Computed values

PET-OMat-S (machine-learned potential) predicts that CdZnGe2As4 [I-4] has a minimum optical phonon frequency ω_min at the Γ point (imaginary modes negative) of 50.37 1/cm. PBEsol predicts that MgZrIrIn [F4̄3m, No. 216] (uniaxial [110] strain of -3%) has a minimum optical phonon frequency ω_min at the Γ point (imaginary modes negative) of 127.8 1/cm. r2SCAN predicts that Cs₂AuAs [Cmcm, No. 63] (under 8 GPa) has a minimum optical phonon frequency ω_min at the Γ point (imaginary modes negative) of 49.88 1/cm. PET-OMat-S (machine-learned potential) gives Zn₂CuAs [Fm3̄m, No. 225] a minimum optical phonon frequency ω_min at the Γ point (imaginary modes negative) of 42.59 1/cm. HSE06+D3 predicts that Mg2Al2S3Te2 [P-3m1] (-0.8% biaxial strain in the (0001) plane) has a minimum optical phonon frequency ω_min at the Γ point (imaginary modes negative) of 30.19 1/cm. PBEsol gives CuAu-ordered copper indium telluride [P4̄m2, No. 115] a minimum optical phonon frequency ω_min at the Γ point (imaginary modes negative) of 44.86 1/cm, a lattice thermal conductivity at 300 K, averaged over x, y and z of 9.072 W/mK, a κ_L (⊥ c, 300 K) of 9.573 W/mK, a lattice thermal conductivity κ_L along c at 300 K of 8.069 W/mK and an isotopically pure lattice thermal conductivity κ_pure at 300 K, averaged over x, y and z of 9.217 W/mK. Experimentally, CuInTe2 (I-42d) has a thermal conductivity of 5.64 W/(m K) (polycrystal, 295 K, less the electrons' part, laser flash). Experimentally, CuInTe2 (I-42d) has a thermal conductivity of 4.8 W/(m K) (300 K, less the electrons' part). PBEsol gives La₃YO [Pm3̄m, No. 221] (under 1.5 GPa) a minimum optical phonon frequency ω_min at the Γ point (imaginary modes negative) of 90.59 1/cm. PET-OMAD-S (machine-learned potential) gives Cu₃Sn [P6₃/mmc, No. 194] (biaxially strained by +1% in the (0001) plane) a minimum optical phonon frequency ω_min at the Γ point (imaginary modes negative) of 68.70 1/cm. SevenNet-l3i5 (machine-learned potential) predicts that AgSc₃As₂Se₂ [P4̄m2, No. 115] has a minimum optical phonon frequency ω_min at the Γ point (imaginary modes negative) of 25.51 1/cm. PET-OMat-S (machine-learned potential) predicts that half-Heusler ZrNiGe [F4̄3m, No. 216] (biaxially strained by -1.5% in the (001) plane) has a minimum optical phonon frequency ω_min at the Γ point (imaginary modes negative) of 205.0 1/cm, a lattice thermal conductivity at 300 K, averaged over x, y and z of 19.28 W/mK, a κ_L (⊥ c, 300 K) of 19.51 W/mK, a lattice thermal conductivity κ_L along c at 300 K of 18.81 W/mK and an isotopically pure lattice thermal conductivity κ_pure at 300 K, averaged over x, y and z of 22.25 W/mK. PET-MAD-S 1.6 (machine-learned potential) predicts that HfThCl8 [I-4m2] has a minimum optical phonon frequency ω_min at the Γ point (imaginary modes negative) of 34.53 1/cm. LDA gives copper cadmium germanium selenide [I4̄, No. 82] (with the lattice vectors of Cu₂ZnGeSe₄) a minimum optical phonon frequency ω_min at the Γ point (imaginary modes negative) of 43.44 1/cm. PBEsol predicts that chalcopyrite CuGaTe2 [I-42d] (-3% uniaxial strain along [110]) has a minimum optical phonon frequency ω_min at the Γ point (imaginary modes negative) of 54.50 1/cm. PBEsol predicts that Cd₃HgS₃Te [P3m1, No. 156] has a minimum optical phonon frequency ω_min at the Γ point (imaginary modes negative) of 24.58 1/cm. r2SCAN predicts that Ca₄N₂ClI [R3̄m, No. 166] (biaxially strained by -2.4% in the (112̄0) plane) has a minimum optical phonon frequency ω_min at the Γ point (imaginary modes negative) of 70.76 1/cm. vdW-DF-cx predicts that CaCdSe₂ [P4/mmm, No. 123] has a minimum optical phonon frequency ω_min at the Γ point (imaginary modes negative) of 27.69 1/cm. rVV10 gives lead monoxide [Pnma, No. 62] (under 3 GPa) a minimum optical phonon frequency ω_min at the Γ point (imaginary modes negative) of 11.33 1/cm. PBEsol predicts that Ca₃PtO₄ [I4/mmm, No. 139] has a minimum optical phonon frequency ω_min at the Γ point (imaginary modes negative) of -165.5 1/cm, an average high-frequency dielectric constant of 5.160, a long-wavelength index of refraction (isotropic average) of 2.272 and an extraordinary minus ordinary refractive index of -0.202. PBEsol predicts that HfNiRhIn [F-43m] (on the lattice of HfRuRhIn) has a minimum optical phonon frequency ω_min at the Γ point (imaginary modes negative) of 112.4 1/cm. LDA predicts that SnZnSe₂ [R3m, No. 160] has a minimum optical phonon frequency ω_min at the Γ point (imaginary modes negative) of 37.71 1/cm. PBEsol gives Co₂AlSi₂ [P3̄m1, No. 164] (biaxially strained by +3% in the (0001) plane) a minimum optical phonon frequency ω_min at the Γ point (imaginary modes negative) of 189.2 1/cm. r2SCAN predicts that barium disilicide [P4₃32, No. 212] (biaxially strained by +2% in the (111) plane) has a minimum optical phonon frequency ω_min at the Γ point (imaginary modes negative) of 53.94 1/cm. PET-OMat-S (machine-learned potential) gives Mo₂Ru₃Ni [P6̄m2, No. 187] a minimum optical phonon frequency ω_min at the Γ point (imaginary modes negative) of 63.92 1/cm. PBEsol predicts that Ga₂AlPSb₂ [I4̄m2, No. 119] has a minimum optical phonon frequency ω_min at the Γ point (imaginary modes negative) of 54.34 1/cm.